Computed values

Crystal  Symmetry  System  measured  Theory  Volume [Å³/atom]
C10H8Cl2F2N2Pt  P-1  P = 0.5 GPa  C10H8Cl2F2N2Pt (P-1) at ambient pressure: volume 11.95 Å³/atom (150 K, diffraction)  HSE06+D3(BJ)  11.3
PtCo5Al6  Cmmm  -  -  DFT (r2SCAN)  11.9
carbon ditelluride  P42/mnm  -  -  optPBE-vdW  39.1
ScInSe2O8  P-3m1  -  -  DFT (PBEsol)  17.0
CoNi8CuSn2  P3m1  -  -  DFT (PBEsol)  12.0
TaNb6Au  Amm2  -  -  DFT (r2SCAN)  17.9
Co3Ni  P-6m2  at 8 GPa  -  DFT (PBEsol)  10.0
NaCaLuF6  P3  -  -  DFT (PBEsol)  11.8